DFT results

| Compound | Symmetry | System | experiment | Theory | Remark | Formation enthalpy [eV/atom] |
|---|---|---|---|---|---|---|
| AlNSc2 | P6_3/mmc | - | - | LDA | doubtful: it includes the strain energy of another functional's geometry | -1.4 |
| ordered K1.5Na1.5Bi | P3m1 | - | - | LDA | doubtful: it includes the strain energy of another functional's geometry | -0.4 |
| NbS3Se3Sn2 | Cm | - | - | HSE06+D3(BJ) | - | -0.6 |
| W4CoCuAl10 | P4/mmm | - | - | LDA | doubtful: it includes the strain energy of another functional's geometry | -0.1 |
| S6Sn2Zr | P-31m | sheet, 1 layer | - | r²SCAN+D3(BJ) | - | -0.9 |
| CrPO5 | P4/n | - | - | optPBE-vdW | - | -2.1 |
| C3Si2Ti | P3m1 | - | - | r²SCAN+rVV10 | - | -0.3 |
| Cs2F6Sn | P-3m1 | - | - | TPSS | - | -2.8 |
| NbNi2Pt6 | C2/m | - | - | PBEsol | - | -0.3 |
| CoHfMoTi | F-43m | - | - | MACE-MPA-0 (machine-learned potential) | - | -0.2 |
| Ag4Al3 | R3m | - | - | r²SCAN+D3(BJ) | - | 0.0 |
| Ag3AsS4 | I-42m | - | - | LDA | doubtful: it includes the strain energy of another functional's geometry | -0.1 |
| BiCuF2S | Cmcm | - | - | SevenNet-0 (machine-learned potential) | - | -1.3 |
| BaGa2Ir | R-3m | - | - | vdW-DF3-opt1 | doubtful: it includes the strain energy of another functional's geometry | -0.5 |
| Cd4Ni2Pd | I4/mmm | - | - | PET-OMat-S (machine-learned potential) | - | -0.1 |
| Zr5SSe9 | Cm | - | - | r²SCAN+D3(BJ) | - | -1.6 |
| Pb3Se4Sn2Te | R3m | - | - | HSE06 | - | -0.5 |
| LiO3Ta | Cmcm | - | LiO3Ta (rhombohedral, R3c): formation enthalpy -1416 kJ/mol (powder, 298 K, oxide melt solution calorimetry with thermochemical cycle) | PBEsol | - | -2.6 |
| LaPd6Te2 | I4mm | - | - | PBEsol | - | -0.5 |
| ordered Cd0.6Zn0.4Te0.6Se0.4 | Cm | - | - | PET-MAD-S 1.6 (machine-learned potential) | - | -0.7 |
| Cs2K2O4Os | C2/m | - | - | HSE06 | - | -1.2 |
| GaO3Y | R-3c | - | - | PBEsol | - | -2.8 |
| Ba2SrZn3O6 | C2 | - | - | r2SCAN | - | -2.3 |
| CrMn2Si | Fm-3m | - | - | r2SCAN | doubtful: it includes the strain energy of another functional's geometry | -0.1 |
| ordered FrNa0.5Li1.5P | Pm | - | - | PET-MAD-S 1.6 (machine-learned potential) | - | -0.5 |
| AuBaScSe3 | P2_1/m | - | - | r2SCAN | - | -1.6 |
| Pt7Ag4 | C2/m | - | - | SG4 | doubtful: it includes the strain energy of another functional's geometry | 0.0 |
| CuGa2Ti6 | P-62m | - | - | HSE06 | - | -0.3 |
| CdSe4W | Pnc2 | - | - | LDA | doubtful: it includes the strain energy of another functional's geometry | -0.2 |
| Al3RhSn2Y3 | P-62m | - | - | HSE06 | doubtful: it includes the strain energy of another functional's geometry | -0.9 |
| Ir3Y | C2/m | - | - | PET-OMAD-S (machine-learned potential) | - | -0.6 |
| ordered Hf2TiSi1.5Ge0.5 | Amm2 | - | - | PBEsol | - | -0.8 |